Computed values

Al₂GaNi₂(112̄0) surface (P3m1), 6.0 Å thick film by SevenNet-0 (machine-learned potential) => surface energy σ 1.13 J/m²
α-GaTe, freestanding sheet, 1L by GLLB-SC => computed energy band gap 2.33 eV [experiment: GaTe (C2/m): band gap = 1.67 eV (nanostructure, 4 layers, room-temperature photoluminescence peak)]
VSi₂, slab cut parallel to the (0001) plane, thickness ≈ 8 Å, Ta substituted for the outermost V by r²SCAN => computed energy band gap 0.00 eV
Mo₃WSe₄Te₄ (P3m1), I-on-Te substitution (I_Te) (site 1 of 4), on 1 of 12 sublattice sites by PET-OMat-S+D3(BJ) (machine-learned potential) => substitution energy 0.41 eV
wurtzite InN (P63mc), (11-20) surface, 7.1 Å film by LAK => ionization energy 5.58 eV
VLiOS (R3m) by GGA-PBEsol => electronic density of states near the Fermi level (within about 0.2 eV) 0.315 states/eV per atom, average band velocity magnitude at E_F 2.576 10⁵ m/s
Li₂ClBr (P4/mmm), neutral Cl-on-Br antisite defect (Cl_Br), 32-atom cell, chemical potentials of the pure elements by PET-OMat-S+D3(BJ) (machine-learned potential) => formation enthalpy -0.62 eV
TaSiC2 (P3m1), V substituting for Ta, 1 in 9 by GGA-PBEsol => substitution energy -0.03 eV
SnAgSe₂ (R3̄m) by GGA-PBE => electronic density of states near the Fermi level (within about 0.4 eV) 0.284 states/eV per atom
Zn₄Cd₂Se₃Te₃ (P3m1), Al-on-Cd substitution (Al_Cd) (site 2 of 2), dopant: Al, 25% by r²SCAN => unit-cell parameter a 4.280 Å, lattice parameter c 20.76 Å, mean dopant-site bond length (CN = 4) 2.514 Å, relative change in volume per atom -0.953 %
γ-MoC(112̄0) surface (P6̄m2), 7.3 Å thick film by LDA => E_vac − E_F 4.68 eV [experiment: MoC (phase not stated): work function = 3.8 eV]
ZnMgO₂(010) surface (Pmc2₁), 16.8 Å thick film by optB86b-vdW => electron affinity 3.62 eV
AgLaO₂(112̄0) surface (R3̄m), 7.7 Å thick film by HSE06@PBE => computed smallest direct gap 4.004 eV
Bi₅AlGa₄(100) surface (Imm2), 9.0 Å thick film by GGA-PBEsol => average nearest-neighbour interatomic distance 2.734 Å, slab thickness between the outermost nuclei 7.427 Å, shortest interatomic distance 2.721 Å
Ca4SnPbO8 (P2/m) by GGA-PBE => polycrystalline shear modulus in the Voigt-Reuss-Hill approximation 56.72 GPa, VRH Young's modulus 145.2 GPa, largest normal-mode wavenumber at the simulation cell's Brillouin-zone center 562.9 1/cm, ΔE_mix vs. Pbam Ca₂PbO₄ and Pbam Ca₂SnO₄ 3.412 meV/atom, Voigt-Reuss-Hill Poisson ratio ν_VRH 0.280, aggregate compressional wave velocity V_P 5.953 km/s
Bi₂Te₃ (R3̄m), freestanding sheet, 2-layer-thick film by PBEsol+D3(BJ) => ionization energy 4.95 eV [experiment: Bi2Te3 (R-3m): ionisation energy = 5.3 eV (photoemission threshold)]